DFT results

## orthorhombic TiNiGe2Si2 [F222, #22]
PBE results
formation energy per atom: -0.11 eV/atom

## tetragonal YAu2P2 [I4/mmm, #139]
LAK results
density of electronic states g(E) within roughly 0.2 eV on either side of the Fermi level: 0.397 states/eV per atom

## cubic silver oxide
SevenNet-l3i5 (machine-learned potential) results
lowest optical phonon frequency at Γ (imaginary shown as negative): 42.98 1/cm

## rhombohedral magnesium aluminate [R3m, #160]
LDA results
remark: doubtful: it includes the strain energy of another functional's geometry
formation energy per atom: -3.37 eV/atom
experiment: MgAl2O4 (spinel, Fd-3m): formation enthalpy = -552.6 kcal/mol, or -3.423 eV/atom (298.15 K, equilibrium)

## monoclinic Na2Nb4O11 [C2/m, #12]
SevenNet-0+D3(BJ) (machine-learned potential) results
remark: without LO-TO splitting
ω_max(Γ): 946 1/cm

## antimony telluride, freestanding sheet, uniaxial strain εxx = +0.8%, x ∥ shortest lattice vector
LDA results
conduction band minimum below the vacuum level: 4.42 eV

## NdOI [P4/nmm], at 8 GPa
HSEsol results
max. atomic spin moment ms: 2.844 Bohr magnetons

## LaScN2 [P4/mmm], on the lattice of LaLuN2
MACE-MPA-0 (machine-learned potential) results
lowest optical phonon frequency at Γ (imaginary shown as negative): -344.9 1/cm

## rhombohedral ordered W0.75Mo0.25 [R-3m, #166]
PBE results
density of electronic states g(E) within roughly 0.2 eV on either side of the Fermi level: 0.492 states/eV per atom
mean magnitude of the group velocity on the Fermi surface: 7.631 10⁵ m/s

## BiSeBr [Pnma]
r2SCAN+D3(BJ) results
effective mass of electrons: 0.33 m0

## K4HfCO6 [Imm2]
CHGNet 0.3.0 (machine-learned potential) results
lowest optical phonon frequency at Γ (imaginary shown as negative): 48.82 1/cm

## monoclinic MgZnSi2N4 [Pc, #7], +3.6% shear, axes [010] and [001]
PBE+D4 results
calculated band gap: 3.34 eV

## Eu2Pd7P4 [Pmn21]
PBE+U results
formation energy per atom: -0.78 eV/atom

## sodium hexachloroniobate, freestanding sheet
PBE results
calculated band gap: 2.36 eV

## monoclinic Sc5AlN6 [C2/m, #12], ε_biax = +2% in the (001) plane
PBE results
unit-cell parameter a: 10.12 angstrom
b: 4.559 angstrom
unit cell dimension c: 6.251 angstrom
calculated density: 4.096 g/cm³
average nearest-neighbor distance ⟨dNN⟩: 2.181 angstrom
shortest center-to-vertex distance in the Sc coordination polyhedron: 2.187 angstrom

## Zr2TlC [P63/mmc]
PBEsol results
density of electronic states g(E) within roughly 0.2 eV on either side of the Fermi level: 0.291 states/eV per atom

## SnO2 [P42/nmc]
PBE results
volume per atom: 11.8 Å³ per atom
experiment: SnO2 (P42/mnm): volume = 11.91 Å³/atom (diffraction)

## CuAu-ordered In0.5Ga0.5Sb
PBEsol results
unit-cell parameter a: 4.462 angstrom
unit cell dimension c: 6.318 angstrom
calculated density: 5.649 g/cm³
average nearest-neighbor distance ⟨dNN⟩: 2.704 angstrom

## Y3TaO7 [C2221], -2% uniaxial strain along [010]
PBEsol results
volume per atom: 13.0 Å³ per atom
experiment: unstrained Y3TaO7 (C2221): volume = 13.17 Å³/atom (diffraction)

## orthorhombic ordered GeS0.5Se0.5 [Pmn21, #31]
rev-vdW-DF2 results
effective mass of electrons: 0.28 m0

## hexagonal niobium nitride [P63mc, #186], under 9 GPa
PET-MAD-S 1.6 (machine-learned potential) results
volume per atom: 12.5 Å³ per atom
experiment: NbN (Fm-3m) at ambient pressure: volume = 10.52 Å³/atom (diffraction)

## trigonal CdBe5S3Te3 [P3m1, #156]
PET-OMAD-S (machine-learned potential) results
C44: 27.72 GPa
ν (Hill average): 0.287
vL (polycrystal): 4.880 km/s
transverse acoustic velocity vT in polycrystalline form: 2.669 km/s
θD from the mean sound velocity: 329.3 K

## trigonal Cd4S2SeTe [P3m1, #156]
PBEsol results
bulk modulus B: 52 GPa

## tetragonal AlTiTaO6 [P42nm, #102]
PBE results
remark: without LO-TO splitting
ω_max(Γ): 824 1/cm

## BeZnS2 [R3m], +1% biaxial strain in the (0001) plane
PBEsol results
harmonic average of the effective mass of holes over crystal directions: 0.472 m0
strain-induced change in total energy: 1.812 meV per atom
direction-averaged in-plane stress σip (positive for tension): 1.719 GPa

## tetragonal ordered Zr0.5Ti0.5O2 [P-4m2, #115], under 2.5 GPa
LDA results
remark: doubtful
effective mass of electrons: 0.90 m0

## Hg2TeS [P-4m2]
PBE results
remark: without LO-TO splitting
ω_max(Γ): 194 1/cm

## L12 LuAl3 [Pm-3m, #221], ε_biax = +1% in the (001) plane
PBE results
density of electronic states g(E) within roughly 0.2 eV on either side of the Fermi level: 0.361 states/eV per atom
strain-induced change in total energy: 1.626 meV per atom
direction-averaged in-plane stress σip (positive for tension): 1.685 GPa

## trigonal ordered Hg0.5Zn0.5S [P3m1, #156]
PBEsol results
unit-cell parameter a: 3.948 angstrom
unit cell dimension c: 6.579 angstrom
calculated density: 6.172 g/cm³
average nearest-neighbor distance ⟨dNN⟩: 2.378 angstrom
shortest center-to-vertex distance in the Hg coordination polyhedron: 2.507 angstrom
first-shell Hg bond distance (max.): 2.518 angstrom

## Fe7Co6Ni [P2/m], +0.5% biaxial strain in the (001) plane
PBE results
net magnetic moment μ: 2.20 Bohr magnetons per atom

## HgCd2S2Se [P3m1]
PET-OMat-S (machine-learned potential) results
C44: 13.62 GPa

## orthorhombic GaAl6SbAs6 [Imm2, #44]
PBE results
calculated density: 3.890 g/cm³
average nearest-neighbor distance ⟨dNN⟩: 2.504 angstrom
unit-cell parameter a: 4.110 angstrom
b: 4.110 angstrom
unit cell dimension c: 40.57 angstrom
mean bond length between the Sb site and its 4 nearest neighbours: 2.635 angstrom